Calculated properties

compound, symmetry, method, result, experimental value
ZnCo4O5, No. 82, r2SCAN+U, atomic volume 12 Å³ per atom, -
Pb2BiO2(PO4), Cmc21, r²SCAN, magnetic moment per atom 0.0 Bohr magnetons per atom, -
PtIn6Ge2O9, No. 225, GGA-PBE, atomic volume 15 Å³ per atom, "volume = 14.14 Å³/atom (293 K, diffraction)"
Ca2MnCl6, No. 12, r2SCAN+U, calculated direct gap Eg^dir 5.11 eV, -